Computed values

formula	space group	case	theory	remark	result	lab value
AsBr₂Li₅Se₄	Amm2	-	r2SCAN meta-GGA	-	conduction-band effective mass 1.03 m₀	-
La₃Pt₄Zn₄	Immm	-	r2SCAN meta-GGA	-	coherence length ξ of the defect-free superconductor calculated with the r2SCAN functional 975 nm; r2SCAN London penetration depth λL in the clean limit 65 nm; twice the first moment of the Eliashberg function α²F(ω) in r2SCAN 58 meV²; ω_log (r2SCAN) 8.7 meV	-
H₃RhSc	Imma	-	r2SCAN meta-GGA	-	density ρ 5.76 g/cm³; decomposition energy ΔEd (compound minus competing phases) 100 meV atom⁻¹; cohesive energy Ec 3.83 eV/atom; total DOS at the Fermi energy 0.45 per eV per atom	-
yttrium borate	R3̄c	-	r2SCAN+rVV10	-	V/N 11.8 Å^3/atom	YBO3 (Cmcm): volume = 10.89 Å³/atom (diffraction)
BaHf₄Se₈	R3̄m	-	r2SCAN meta-GGA	-	ΔEf -1.67 eV/atom	-
BiTe₂Y	Cmcm	-	r2SCAN, for the best-conducting or the mean polarisation	-	lowest plasmon resonance energy (max-conductivity or avg. polarization) 15.96 eV	-
Cu₂P₂Zr	P3̄m1	-	r2SCAN, from the Fermi surface	-	average unscreened plasma frequency 2.76 eV	-
Li2CaSiO4	I-42m	-	BEEF-vdW	-	V/N 10.7 Å^3/atom	volume = 10.33 Å³/atom (diffraction)
CaRb₄Sb₂	R3̄m	-	HSE06 hybrid DFT	-	calculated minimum direct energy gap 0.67 eV	-
AsIrSe	Pca2₁	-	r2SCAN with spin-orbit coupling	-	proportion of conduction band edge spin polarization along one axis, r2SCAN meta-GGA 85 %; r2SCAN spin splitting at the conduction band minimum 10 meV; spin splitting at the top of the valence band with the r2SCAN meta-GGA 58 meV; Rashba coupling strength αR at the bottom of the conduction band in r2SCAN 0.23 eV Å; valley splitting energy at the top of the valence band with the r2SCAN meta-GGA 0.000 meV	-
LiNa₂Nb₃O₉	P3c1	-	r2SCAN, of the electrons alone, at long wavelengths	-	refractive index (RI) 2.181; birefringence magnitude 0.080	-
PPt₅Sn	P4/mmm	-	linear response in PBEsol	-	electron-phonon coupling constant λ 0.46	-
AgBr₂Hg₂P	I4̄2d	-	r2SCAN+D4	-	V/N 28.5 Å^3/atom	-
AlBGeO₄	Pnma	-	r2SCAN meta-GGA	-	calculated energy gap 4.06 eV	-
NbO₆Tc	R3	-	r2SCAN+rVV10	-	ΔEf -1.97 eV/atom	-
Hg₂MoO₄·H₂O	Pbcn	-	r2SCAN meta-GGA	-	density ρ 6.00 g/cm³; decomposition energy ΔEd (compound minus competing phases) 34 meV atom⁻¹; cohesive energy Ec 3.79 eV/atom	-
NaLiAl2Te4	I-4	carriers: holes	a thermal average over PBEsol's bands (fitted to HSE06's, with spin-orbit coupling)	-	conductivity effective mass of holes from the HSE06 band structure 0.698 m₀	-
BrGa₂La₂	P6₃/mmc	-	r2SCAN+rVV10	-	V/N 26.3 Å^3/atom	-
Cs₃SbSe₄	P2₁/m	-	r2SCAN+rVV10	-	density ρ 4.22 g/cm³; decomposition energy ΔEd (compound minus competing phases) 34 meV atom⁻¹; cohesive energy Ec 3.04 eV/atom	-
Mg₂O₆TaTl	R3	-	r2SCAN meta-GGA	-	net magnetization 0.00 μB/atom	-
L12 Pd3Au	Pm-3m	-	DFT (PBEsol)	-	V/N 15.1 Å^3/atom	-
NeCs2PdBr6	Fm-3m	-	r2SCAN+rVV10	-	net magnetization 0.00 μB/atom	-
HInSe₂	Cmc2₁	-	derived from G₀W₀@r2SCAN (with r2SCAN's spin-orbit coupling added)	-	calculated abs(Eg(G0W0+SOC) − 1.7 eV) 0.54 eV	-
NbRuB	P-62m	-	r2SCAN meta-GGA	the magnetic order is undecided	net magnetization 0.04 μB/atom	-